First-principles data

Formula; Space group; Case; Theory; Remark; Result; experiment
Cr1 Rb1 S2; R3m; (10-10) biaxial strain, ε = -1%; LDA; -; "largest single-site spin moment (m_max) 2.829 μB; strain energy 1.779 meV per atom; mean biaxial stress (tension positive) -1.436 GPa"; -
Ba2OTe; P4/nmm; -; revPBE0; -; calculated minimum vertical band gap 3.402 eV; optical gap = 3.0 eV (approximate value)
Fe1 La1 Si3; I4mm; -; PBEsol; -; volume per atom 16.6 Å³/atom; -
Al1 Pd1 Ta1; I4mm; -; r2SCAN; -; ΔH_f -0.56 eV per atom; -
Al1 Ga1 N2; P4/mmm; [100] axis strained uniaxially by +1.5%; PBEsol; -; "lowest zone-center optical phonon frequency (negative if imaginary) 214.0 1/cm; ε_∞ (isotropic average) 6.574; directionally averaged lattice thermal conductivity κ_L at 300 K 20.93 W m⁻¹ K⁻¹; basal-plane (⊥ c) lattice thermal conductivity at T = 300 K 21.70 W m⁻¹ K⁻¹; phonon thermal conductivity along the c-axis at 300 K 19.39 W m⁻¹ K⁻¹; directionally averaged lattice thermal conductivity at 300 K without isotope scattering 21.04 W m⁻¹ K⁻¹"; Al0.5Ga0.5N (alloy, P63mc): electronic permittivity = 4.4 (film, in the basal plane, infrared ellipsometry)
Au1 Cl1 S2; C2221; -; BEEF-vdW; -; ΔH_f -0.21 eV per atom; -
HfZrN2; R-3m; -; HSE06; doubtful: it includes the strain energy of another functional's geometry; energy relative to the P63/mmc phase 56.63 meV per atom; -
Ba6SeSTe4; C2/m; -; r2SCAN; doubtful; conduction-band effective mass 0.40 m0; -
K1 Na2 O1 P1 S3; Cm; -; SOGGA; -; direction-averaged hole mass m_h (harmonic mean) 1.235 m0; -
Mg2CdZnSe3S; Amm2; -; r2SCAN; -; "direction-averaged hole mass m_h (harmonic mean) 0.440 m0; ω_max(Γ) of the simulation cell 344.2 1/cm; energy relative to the composition-weighted average of Mg2CdZnSe4 and Mg2CdZnS4 in their Amm2 forms -4.358 meV per atom"; -
rocksalt gallium nitride; -; under biaxial strain of +4.5% in the (110) plane, other dimensions fixed; PBEsol; without LO-TO splitting; highest Γ-point phonon frequency 160 1/cm; unstrained GaN (F-43m): highest zone-centre phonon = 552 cm⁻¹
Cu1 Lu1 O2; R-3m; -; r2SCAN; -; volume per atom 14.5 Å³/atom; -
Ge1 Mo1 Pt1; P21/m; -; BEEF-vdW; -; average DOS within approximately ±0.2 eV of the Fermi level 0.640 states/eV per atom; -
KNaPH; P3m1; -; vdW-DF2; -; Debye temperature Θ_D from the average sound velocity 258.2 K; -
LiAuMoO4; I-4; -; SevenNet-0 (machine-learned potential); -; volume per atom 16.7 Å³/atom; -
As1 Bi1 Sb2 Sc4; P2/m; -; SCAN+rVV10; -; volume per atom 24.1 Å³/atom; -
Au2CrO2; P-3m1; on the lattice of Ag2CrO2; r²SCAN+rVV10; -; "spin polarization near the Fermi level 85.09 %; largest single-site spin moment (m_max) 2.415 μB"; -
Au2 Cu1 Ti1; P4mm; -; PBEsol; without LO-TO splitting; highest Γ-point phonon frequency 225 1/cm; -
Ag1 Au1 B1 In1 S4; I-4; -; PBEsol; -; "direction-averaged hole mass m_h (harmonic mean) 0.669 m0; ω_max(Γ) of the simulation cell 602.0 1/cm"; -
Al1 O3 Sb1; Pm-3m; -; RPA@r²SCAN; -; ΔH_f -2.03 eV per atom; -
Hf1 Ru1 Ti4; P4/mmm; -; PET-MAD-S 1.6 (machine-learned potential); -; ΔH_f -0.26 eV per atom; -
Bi1 In1 Sb2 Te6; Cm; -; LDA; -; volume per atom 31.4 Å³/atom; -
Hf2CuPdAl2; C2/m; -; PBEsol; -; volume per atom 16.0 Å³/atom; -
H4 O1 Y2; R-3m; -; MACE-MPA-0 (machine-learned potential); -; lowest zone-center optical phonon frequency (negative if imaginary) 113.2 1/cm; -